C7H5N3O2 (P-1): calculated and measured properties

Volume. Calculations give 9.97 Å³/atom with r²SCAN+rVV10. Experiment gives 10.74 Å³/atom (80 K, diffraction).